DFT results

Formula	Symmetry	Case	Method	Result	expt.
trigonal Ga6Se5S	P3m1	+0.8% uniaxial deformation along [1-100]	M11	computed smallest direct gap 6.137 eV	-
tetragonal MgAg2SnTe4	I-4	[100] axis strained by +2.4%, remaining dimensions unchanged	r2SCAN	computed smallest direct gap 0.595 eV	-
Na3BiSe4	I-42m	-	DSH	computed smallest direct gap 2.531 eV	-
B1 MgO	-	+3.6% biaxial (110) strain at constant perpendicular cell length	DD-r2SCANH	computed smallest direct gap 7.525 eV	unstrained MgO (rocksalt, Fm-3m): band gap 7.5 eV (direct)
TlInTe2	I-4m2	-	PBEsol	computed smallest direct gap 0.728 eV	-
orthorhombic Cd3S2Se	Immm	pressurized to 0.5 GPa	r2SCAN	computed smallest direct gap 0.318 eV	-
rhombohedral Cd2Zn3Se3Te2	R3m	(11-20) in-plane biaxial strain of -1%	HSE06	computed smallest direct gap 0.927 eV; energy relative to the unstrained cell 1.572 meV/atom; mean in-plane stress, positive in tension -0.916 GPa	-
B20 RuGe	P2_13	+2% uniaxial deformation along [111]	HSE12s	computed smallest direct gap 0.705 eV; energy relative to the unstrained cell 5.926 meV/atom; uniaxial stress, positive in tension 6.857 GPa	unstrained RuGe (B20 cubic, P213): band gap 0.15 eV (ceramic, electrical resistivity)
antiperovskite Li3TeH	-	-	r2SCAN	computed smallest direct gap 4.429 eV	-
cubic ordered Ga0.75Al0.25Sb	P-43m	-	r2SCANh	computed smallest direct gap 1.078 eV	-
orthorhombic AlBNP	Pmc2_1	(001) in-plane biaxial strain of +3%	HSE12s	computed smallest direct gap 1.316 eV	-
orthorhombic LuTaN2O	Ima2	-	DSH+SOC	computed smallest direct gap 2.638 eV	-